Simulation summary

| Formula | Space group | Case | Functional | Remark | Result | measured |
|---|---|---|---|---|---|---|
| FeNbO4 | Pnc2 | on the lattice of ScNbO4 | DFT-r2SCAN | - | magnetic moment 0.83 Bohr magnetons per atom | - |
| GaAl₃N₃P | No. 38 | - | DFT-PBEsol | - | θ_D from elastic constants 666.1 K | - |
| rocksalt HfN | No. 225 | (111) biaxial strain, ε = +1% | DFT-HSE06 | - | V/N 11.7 A^3/atom | unstrained HfN (Fm-3m): volume = 11.53 Å³/atom (diffraction) |
| LiZn₂ScO₄ | No. 121 | - | DFT-PBEsol | without LO-TO splitting | ω_max(Γ) 609 1/cm | - |
| Zn₆SSe₂Te₃ | No. 6 | - | r2SCAN-L | - | hole effective mass (harmonic mean over directions) 0.274 mₑ | - |
| Hf₂PbSiO₈ | No. 35 | - | DFT-PBEsol | - | calculated direct band gap 1.275 eV | - |
| Cs₂ThBr₅I | No. 107 | - | MACE-MPA-0 (machine-learned potential) | - | formation energy from the elements -1.96 eV/atom | - |
| Y₃PdAg₂ | No. 123 | - | PET-OMat-S (machine-learned potential) | - | compression modulus 69 GPa | - |